Within r2SCAN, LaRh3Si2 (Imma) is found to have a root-mean-square Fermi speed ⟨v_F²⟩^(1/2) of 5.42 10⁵ m/s, an unscreened plasma frequency along a of 3.34 eV, a b-axis plasma energy ħω_p of 2.39 eV and a c-axis plasma frequency of 2.03 eV. Sr3Al2N4 (Pnna) was studied in r²SCAN+rVV10, where its mass density equals 4.44 g/cm^3, its energy relative to competing phases equals -30 meV per atom and its atomisation energy per atom equals 4.88 eV/atom. In the lab, Sr3Al2N4 (orthorhombic) shows a density of 4.38 g/cm³ (single crystal, calculated from lattice parameters). Within r²SCANh, Ag16Zn8GeSi7Se32 (I-4) is found to have a V/N of 24.2 Å^3/atom. SmPtSi (I41md) was studied in r2SCAN (remark: 4f moments left out), where its magnetization M equals 0.00 μ_B/atom. Fe5Pt3 (Cmmm) was studied in PBEsol, where its magnetization M equals 1.84 μ_B/atom. Within r2SCAN, Mn2Ga3 (P4/m) is found to have an elongation of the Wulff shape of 1.03, a flatness of the crystal's equilibrium form of 1, an average surface energy γ_avg of the Wulff particle of 0.91 J/m2, an energy of formation for a particle 5 nanometres in size of -0.064 eV/atom and a sphericity of the Wulff shape of 0.88. Ca2MgMoO6 (calcium magnesium molybdenum oxide) (P2_1/c) was studied in r2SCAN, where its mass density equals 4.28 g/cm^3, its energy relative to competing phases equals 0 meV per atom and its atomisation energy per atom equals 5.75 eV/atom. Zn4MnIn2Te8 (I-4m2) was studied in r²SCAN+rVV10, where its elastic shear modulus equals 19 GPa and its elastic modulus equals 50 GPa. The (130) surface plane of ThNi5Si3 (thorium nickel silicide) (Cmcm) was studied in the study of adsorption in HSE06 (starting from r²SCAN's structures), where its HSE06 adsorption energy of CO equals -1.591 eV. Ca2In2O5 (calcium indium oxide) (Pnma) was studied in r2SCAN, where its V/N equals 14.2 Å^3/atom. Within r2SCAN, Mo2RuB2 (molybdenum ruthenium boride) (Pnnm) is found to have a bulk elastic modulus of 318 GPa. Within r2SCAN, D8₈ Mn5Si3 is found to have an energy cost of the most favourable interchange of two atoms of different species of 2.67 eV. Within HSE06, LiAg7Al8O16 (lithium silver aluminum oxide) (P-6m2) is found to have a magnetization M of 0.00 μ_B/atom. CuC6O2NH4 (P2_1/c) was studied in r²SCAN+rVV10, where its bulk elastic modulus equals 19 GPa. Bi4O7 (bismuth oxide) (P-1) was studied in HSE06+D3, where its V/N equals 15.0 Å^3/atom. In the lab, Bi4O7 (P-1) shows a volume of 15.47 Å³/atom (diffraction). Ba8Bi16O47S (Cm) was studied in HSEsol, where its calculated energy gap equals 2.37 eV. Within r²SCAN+rVV10, a neutral Se vacancy in KSb2Se4 (P-1) (Se-rich) is found to have a defect formation enthalpy ΔHf of 0.59 eV. a (-111)-oriented Magnéli phase Ti9O17 surface (slab: large) was studied in RPBE, where its RPBE adsorption energy of CO equals -0.276 eV. Within r2SCAN, ScTi2N2 (scandium titanium nitride) (R-3m) is found to have an energy relative to competing phases of 48 meV per atom and a density of states at the Fermi level of 0.55 per eV per atom. NaRhBi intermetallic (Pnma) was studied in r2SCAN, where its heat of formation equals -0.26 eV/atom. Ga5As3Te3 (Pc) was studied in HSE06, where its calculated minimum vertical gap between the valence and conduction bands equals 0.69 eV and its calculated Eg (with SOC) equals 0.58 eV. Within r2SCAN, CdAl4Sb4S (R3m) is found to have a V/N of 28.6 Å^3/atom. BiSbTeSe2 (R3m) was studied in rev-vdW-DF2, where its calculated offset of the lowest direct gap above the band gap Eg in a free-standing single layer equals 0.36 eV, its isolated-layer ionization energy IE (work function if metallic) equals 5.63 eV, its vacuum level offset ΔE_vac between the two sides of an isolated layer equals 0.58 eV, its calculated band gap increase from bulk to freestanding monolayer equals 0.47 eV and its net magnetic moment per unit area of a freestanding monolayer equals 0 μB per nm². Mg2Sn3O8 (magnesium tin oxide) (P6_3mc) was studied in G0W0 from r²SCAN (with r²SCAN's spin-orbit coupling added), where its minimum vertical band gap from one-shot GW with spin-orbit coupling equals 4.70 eV and its calculated minimum direct gap minus fundamental gap from G0W0 with spin-orbit coupling equals 0.00 eV. Within r²SCANh, Ca23CuSn4O32 (calcium copper tin oxide) (Amm2) is found to have a heat of formation of -2.88 eV/atom. Vanadium at the Al position in zinc-blende aluminum monophosphide was studied in the study of a defect (r²SCAN, against HSE06's band edges), where its defect formation energy at mid-gap under the most favorable growth conditions equals 1.54 eV. The (001) surface of Sc2S (P4/nmm) was studied in PBEsol, where its vacuum work function equals 3.64 eV. Within r²SCAN+rVV10, Sc5SbTe4 (I4/m) is found to have a magnetization M of 0.00 μ_B/atom. Within LDA, 2H-indium(II) selenide (P6_3/mmc) is found to have an elastic shear modulus of 15 GPa and an elastic modulus of 39 GPa. Ti2Ta3B6 (titanium tantalum boride) (Cmmm) was studied in r2SCAN, where its heat of formation equals -0.94 eV/atom. The (101) surface plane of La2ZnO4 (lanthanum zinc oxide) (Pnma) was studied in r²SCAN+D4, where its E_surf equals 0.80 J/m2. Mg12CdZn23O36 (magnesium cadmium zinc oxide) (Cm) was studied in r²SCANh, where its magnetization M equals 0.00 μ_B/atom.